First-principles data

Calculations on CaYMgTaO$_6$ [Pc] with DFT-HSE06 yield a calculated lowest direct bandgap of 6.11 eV.
With DFT-r2SCAN, we obtain for Os$_2$FeSb(100) [Fm-3m] a work function of 4.6 eV.
Calculations on Li$_2$H$_4$TeO$_6$ [C2/c] with r²SCAN+rVV10 yield an atomic volume of 8 Å³/atom.
With DFT-r2SCAN, we obtain for Zr25Te48 [P3] a magnetic moment of 0.0 μB/atom.
With DFT-r2SCAN, we obtain for Ti$_3$C [P-6m2] (remark: the magnetic order is undecided) a magnetic moment of 0.0 μB/atom.
With DFT-r2SCAN, we obtain for the (21-2) surface of Li4MgO3 [P2/c] a ΔE$_{ads}$ of undissociated H$_2$ at the r²SCAN level of -0.06 eV.
With r²SCAN+rVV10, we obtain for TlInS$_2$ [P2$_1$2$_1$2$_1$] an atomic volume of 27 Å³/atom. As measured, TlInS2 (P63/mmc) has a volume of 23.63 Å³/atom (diffraction).
With r²SCAN+rVV10, we obtain for ScSbSe3 [Fdd2] a bulk modulus K of 28 GPa.
With AMSET (on r²SCAN's bands), we obtain for Li$_4$Sr$_4$Sb$_3$As [Pm] (light: sun, lifetime: 1, gap: HSE06, bands: semilocal) a μ$_e$ in the photovoltaic cell of 43.9 cm²/Vs and a hole mobility (μ$_h$) of the cell's absorber of 58.9 cm²/Vs.
With DFT-r2SCAN, we obtain for FeCo$_2$Si$_3$ [Pnma] a shear elastic modulus of 116 GPa and a Young's modulus of 287 GPa.
Calculations on Ba$_4$Nb$_6$O$_{13}$ [P4mm] with DFT-r2SCAN yield a magnetic moment of 0.0 μB/atom.
With DFT-r2SCAN, we obtain for WAlGe [P3$_2$12] a crystal density of 10.53 g cm⁻³, an energy relative to the most stable decomposition products of 20 meV atom⁻¹, a crystal binding energy relative to isolated atoms of 5.22 eV per atom and a density of states at the Fermi energy of 0.58 per eV per atom.
With DFT-r2SCAN, we obtain for Li$_2$HgSiO$_4$ [Pnma] an atomic volume of 11 Å³/atom.
With DFT-r2SCAN, we obtain for SrHf$_{18}$C$_4$N$_{17}$ [C2/m] a magnetic moment of 0.0 μB/atom.
Calculations on Pb$_2$InTe$_2$Br(010) [Cmcm] with r²SCAN+rVV10 yield a surface formation energy of 0.2 J/m².
With DFT-r2SCAN, we obtain for WGa$_2$ [Cmcm] a formation enthalpy of 0.1 eV per atom.